DFT results

cubic potassium sulfide K2S (Fm-3m, No. 225), Bi-for-S substitution, 1-in-8 replacement / r2SCAN / lattice constant a 7.542 Å / mean distance from the doped site to its 8 nearest neighbours 3.481 Å / change in volume per atom 5.469 %
trigonal WMoS2Se2 (P3m1, No. 156), Fe-for-W substitution, 1-in-4 replacement / PBE+D3(BJ) / lattice constant a 3.215 Å / lattice constant c 12.34 Å / mean distance from the doped site to its 6 nearest neighbours 2.396 Å / change in volume per atom -0.430 %
Ta2NbWAl12 (Pmmm), Cd substituting for Al (site 1 of 6), 1 in 24 / PBEsol / lattice constant a 3.844 Å / lattice constant b 7.641 Å / lattice constant c 8.473 Å / mean distance from the doped site to its 12 nearest neighbours 2.846 Å / change in volume per atom 0.973 %
LaBN2 (P-1), S substituting for N (site 5 of 6), 1 in 12 / PBEsol / lattice constant a 6.455 Å / lattice constant b 6.957 Å / lattice constant c 7.981 Å / mean distance from the doped site to its nearest neighbour 1.823 Å / change in volume per atom 3.691 %
orthorhombic titanium nickel germanide TiNiGe2 (Pmn21, No. 31) / PBEsol / lattice constant a 3.872 Å / lattice constant b 5.763 Å / lattice constant c 5.131 Å / density 7.304 g/cm³ / mean distance to the nearest neighbour 2.443 Å / shortest distance between two atoms 2.402 Å
orthorhombic palladium nickel silicide PdNiSi2 (Pmn21, No. 31), Fe-for-Pd substitution, 1-in-8 replacement / r2SCAN / lattice constant a 3.347 Å / lattice constant b 5.362 Å / lattice constant c 5.879 Å / mean distance from the doped site to its 10 nearest neighbours 2.493 Å / change in volume per atom -1.726 %
trigonal Au3AgIn intermetallic (P3m1, No. 156), Cd-for-In substitution, 1-in-6 replacement / PBE / lattice constant a 4.606 Å / lattice constant c 5.719 Å / mean distance from the doped site to its 11 nearest neighbours 3.091 Å / change in volume per atom -0.192 %
B2 KCl (Pm-3m) / PBE / lattice constant a 3.821 Å / density 2.219 g/cm³ / mean distance to the nearest neighbour 3.309 Å / shortest distance between two atoms 3.309 Å [experimental value: KCl (cubic, Fm-3m): density = 1.98 g/cm³ (298 K)]
α-hexacelsian (BaAl2Si2O8) / PBEsol / lattice constant a 5.301 Å / lattice constant c 7.846 Å [experimental value: a = 5.25, c = 7.84 Å (X-ray diffraction)]
trigonal MgZn3S3Te (P3m1, No. 156), P-for-Te substitution, 1-in-4 replacement / PBEsol / lattice constant a 3.912 Å / lattice constant c 12.98 Å / mean distance from the doped site to its 4 nearest neighbours 2.293 Å / change in volume per atom -2.786 %
cubic zinc telluride ZnTe (F-43m, No. 216) / PBE / lattice constant a 6.180 Å / density 5.431 g/cm³ / mean distance to the nearest neighbour 2.676 Å / shortest distance between two atoms 2.676 Å [experimental value: a = 6.09 Å (zincblende, 300 K), density = 5.51 g/cm³ (300 K)]
monoclinic Pt4GeSi3 (Pm, No. 6) / r2SCAN / lattice constant a 5.667 Å / lattice constant b 3.623 Å / lattice constant c 6.012 Å
monoclinic potassium lithium aluminum phosphide K8LiAlP4 (C2/m, No. 12), Ge-for-P substitution (8-fold site), with 25% germanium / PBE / lattice constant a 18.58 Å / lattice constant b 5.731 Å / lattice constant c 10.04 Å / mean distance from the doped site to its nearest neighbour 2.551 Å / change in volume per atom 4.482 %
rhombohedral magnesium tin arsenide MgSnAs2 (R3m, No. 160) / PBEsol / lattice constant a 4.287 Å / lattice constant c 20.76 Å
monoclinic scandium gallium aluminum nitride ScGa2Al3N6 (C2/m, No. 12) / PBE / lattice constant a 5.152 Å / lattice constant b 8.943 Å / lattice constant c 5.184 Å
Cr3Si-type Mo3Al / PBE / lattice constant a 4.970 Å [experimental value: a = 4.95 Å (A15)]